Computed values

1. Pd4SiGe (P-6m2): PBEsol V/N 14.3 A^3/atom
2. trigonal Co-Ag-Al compound CoAgAl2 (No. 156): EAM (force field) (remark: doubtful: it relaxed to a cell whose proportions differ from the given one's by over 8%) V/N 15.4 A^3/atom
3. rhombohedral ordered PbS0.5Se0.5 (No. 166): PBE V/N 28.5 A^3/atom
4. orthorhombic Pb2ZrTiO6 (PZT 50/50) (No. 25): SCAN V/N 13.7 A^3/atom
5. Mn2PdNi5 (Pmmm): PET-OMat-S (machine-learned potential) V/N 11.9 A^3/atom
6. δ-niobium mononitride: r²SCAN V/N 10.7 A^3/atom; vs experiment: volume = 10.47 Å³/atom (diffraction)
7. cubic Sr2ZnWS6 (strontium zinc tungsten sulfide) (No. 225): PET-OMat-S (machine-learned potential) V/N 22.4 A^3/atom
8. titania-B, -1.6% (001) biaxial strain: PBE V/N 12.0 A^3/atom; vs experiment: unstrained TiO2 (P42/mnm): volume = 10.38 Å³/atom (diffraction)